Crystal & Space group & System & Theory & Remark & Result & experimental value \\
\hline
TaSn₃S₄Se₄ & P2/m, monoclinic & Se-site Br (Br_Se) (next to 3 Sn), 1 in 8 & GAM & - & D(E) averaged from about 0.4 eV below to about 0.4 eV above E_F 0.287 states/eV per atom & - \\
SnGe₆Si & Cm, monoclinic & neutral Ge vacancy (V_Ge) (site 1 of 12), 32-atom cell & GFN1-xTB (tight binding) & - & D(E) averaged from about 0.4 eV below to about 0.4 eV above E_F 0.284 states/eV per atom & - \\
YPt₂Ge & Pnma, orthorhombic & - & MACE-MPA-0 (machine-learned potential) & - & bulk elastic modulus 137 GPa & - \\
CaGa₃Al(100) surface & I4mm, tetragonal & 13.0 Å film & r2SCAN & - & γ_surf 0.74 J/m^2 & - \\
HfSTe & P2₁/m, monoclinic & neutral Cu interstitial defect (Cuᵢ), 24-atom cell & HSE06+D3(BJ) & - & calculated widest gap in the density of states around E_F 0.207 eV; calculated HOMO-LUMO gap 0.000 eV & - \\
Pb2CdSe3 & P-3m1 & - & PBEsol & - & hole conductivity effective mass (directional harmonic mean) 0.299 m_0; G_VRH 23.68 GPa; VRH Young's modulus 62.68 GPa; stiffness matrix element C11 88.05 GPa; stiffness matrix element C12 43.89 GPa & - \\
HfFeNiSi₂(100) surface & I4̄m2, tetragonal & 7.4 Å film & PBEsol+DMFT & - & max. long-lived d moment (PM state) 0.734 μ_B; maximum instantaneous local moment of a d shell 1.827 μ_B; effective mass enhancement 1.468 & - \\
B20 ruthenium monosilicide & - & Si-site Mo (Mo_Si), 1 in 16 & PBEsol & - & energy of substitution 2.29 eV & - \\
CsICl₆ & R3̄m, rhombohedral & - & WC & - & hole conductivity effective mass (directional harmonic mean) 1.230 m_0 & - \\
ZrRhAs & F-43m & (110) surface, 6.4 Å film & PBEsol & - & γ_surf 1.90 J/m^2 & - \\
FeCo₃(101̄0) surface & P3̄m1, trigonal & 8.5 Å film & HSE06 & - & calculated band gap 0.00 eV & - \\
Fe₆Ga₂B & P6̄2m, hexagonal & - & HISS & - & calculated band gap 0.00 eV & - \\
LaScNi4 & F-43m & Hf substituting for Sc, 1 in 4 & r2SCAN & - & D(E) averaged from about 0.4 eV below to about 0.4 eV above E_F 0.660 states/eV per atom & - \\
HgZn₃SSe₃(010) surface & Cm, monoclinic & 10.0 Å film & r2SCAN+SOC & doubtful: it includes the strain energy of another functional's geometry & γ_surf 0.35 J/m^2 & - \\
L12 TaRh₃ & Pm3̄m, cubic & Rh-site Ti (Ti_Rh), 1 in 24 & r2SCAN+SOC & - & energy of substitution 0.10 eV & - \\
BaPtNiAl₅(100) surface & Imm2, orthorhombic & 8.2 Å film & WC & doubtful: it includes the strain energy of another functional's geometry & γ_surf 1.41 J/m^2 & - \\
Ba₃Zn₄Ge₂(110) surface & C2/m, monoclinic & 8.2 Å film & PET-MAD-S 1.6 (machine-learned potential) & - & γ_surf 0.77 J/m^2 & - \\
CoPd₃ & P4/mmm, tetragonal & Pd-site Zn (Zn_Pd) (next to 12 Pd), 1 in 24 & HSE06 & doubtful & total spin moment per cell 24.22 μ_B & - \\
In₄GaPAs₄ & Cm, monoclinic & - & PBEsol & - & lowest zone-centre optic mode frequency (negative when imaginary) 47.03 cm⁻¹ & - \\
Pd₂F₅ & P1̄, triclinic & - & BEEF-vdW & - & D(E) averaged from about 0.4 eV below to about 0.4 eV above E_F 0.494 states/eV per atom & - \\
Sc₅Si₂Te₂(001) surface & Cmce, orthorhombic & 10.8 Å film & r2SCAN & - & work function 2.85 eV & - \\
MgZr2Sn & I4/mmm & - & MACE-MPA-0 (machine-learned potential) & - & G_VRH 44.12 GPa; VRH Young's modulus 114.8 GPa; stiffness matrix element C11 131.2 GPa; stiffness matrix element C12 88.01 GPa; stiffness matrix element C13 74.37 GPa; stiffness matrix element C33 131.0 GPa & - \\
MgHg₄O₅ & I4/m, tetragonal & - & vdW-DF-C09 & doubtful: it includes the strain energy of another functional's geometry & formation energy per atom -1.20 eV per atom & - \\
Sc3Ru2Cu & P4/mmm & Ni substituting for Ru, 25% Ni & r2SCAN & - & a 3.195 angstrom; unit cell dimension c 9.672 angstrom; avg. dopant–NN distance (14 neighbors) 2.952 angstrom; relative change in volume per atom -0.553 % & - \\
IrCo₄Ni₃(112̄0) surface & P3m1, trigonal & 6.3 Å film & HSE12s & - & calculated band gap 0.00 eV & - \\
MgScPt(101̄0) surface & P6̄2m, hexagonal & 12.3 Å film & HSE06 & - & calculated band gap 0.00 eV & - \\
SrRu₂GeAs & I4mm, tetragonal & neutral As vacancy (V_As), 25-atom cell, from the pure elements & r2SCAN & - & formation energy E_f 4.73 eV & - \\
Cs₄PbGe₃Sb₄ & Cm, monoclinic & - & PBEsol & - & cell volume per atom 36.8 A^3/atom & - \\
InAl3AsSb3 & Cm & - & PBEsol & - & formation energy per atom -0.15 eV per atom & - \\
HfPdNiAl & P6̄m2, hexagonal & - & PBEsol & - & D(E) averaged from about 0.2 eV below to about 0.2 eV above E_F 0.597 states/eV per atom; G_VRH 63.43 GPa; VRH Young's modulus 169.0 GPa; stiffness matrix element C11 255.6 GPa; stiffness matrix element C12 134.0 GPa; stiffness matrix element C13 115.1 GPa & - \\
Mg2Sc6O & Fm-3m & (111) surface, 15.6 Å film & HSE06 & - & D(E) averaged from about 0.2 eV below to about 0.2 eV above E_F 0.622 states/eV per atom & - \\
silver tetraiodomercurate & P4̄2m, tetragonal & - & HSE06 & - & a 6.588 angstrom; unit cell dimension c 6.384 angstrom & a = 6.34, c = 6.34 Å (diffraction) \\